Computed values

DD-r2SCANH run on MgSiN2 (Cm) finished: calculated lowest direct band-gap energy E_dir = 4.682 eV [measured: MgSiN2 (Pna21): smallest direct gap = 6.35 eV (film, optical transmittance)]
DFT (r2SCAN) run on CuNb₁₃O₃₃ (C2/m), ε_biax = +4.5% in the (100) plane, all other strains zero finished: calculated lowest direct band-gap energy E_dir = 1.298 eV
DFT (r2SCAN) run on HfNiGa (P6̄2m) finished: a = 6.815 Å, length of lattice vector c = 3.375 Å, crystal density = 11.26 g/cm^3, mean nearest-neighbor separation = 2.549 Å, min. Ga–1NN distance = 2.450 Å, largest Ga–ligand distance in the first coordination shell = 2.556 Å
MS-PBEl run on Nb₂MoS₂Se₄ (P3m1), -1.2% [112̄0] uniaxial strain finished: N(E) within ~0.2 eV of E_F = 0.563 states/eV per atom
hybrid DFT (HSE06) run on BaPt4Ag (F-43m) finished: calculated bandgap = 0.00 eV
DFT (r2SCAN) run on Y₂CoCuO₆ (R3̄) (remark: doubtful) finished: net magnetic moment μ = 0.20 μB/atom
DFT (r2SCAN) run on Li₂Y₂SiS₆ (Cc) finished: average volume per atom = 22.1 Å³/atom
SevenNet-0 (machine-learned potential) run on Sc₄BiSe₃ (Pmmm) finished: energy relative to the I4/mmm ordering = -25.76 meV/atom
DFT (r2SCAN) run on Ta3NbO10 (P1), +3% uniaxial strain along [100] finished: average volume per atom = 12.2 Å³/atom
DFT (PBEsol) run on SrPtGe₃ (I4mm) finished: average volume per atom = 20.3 Å³/atom
r2SCAN-L run on Pt₂NiZn (Pmmm), ferromagnetic configuration finished: average volume per atom = 14.0 Å³/atom
DFT (r2SCAN) run on LaScCu2O4 (P-3m1) finished: bulk modulus B = 120 GPa